Calculated properties

According to GW (G0W0 from PBE), m-HfO2 has a calculated smallest direct gap of 5.757 eV. Measurements on it find a smallest direct gap of 5.61 eV (monoclinic, powder, 300 K, diffuse reflectance).

At the r2SCAN meta-GGA level, HfZr3O8 (Pmmm) (remark: doubtful: it includes the strain energy of another functional's geometry) shows a formation energy of -3.77 eV per atom.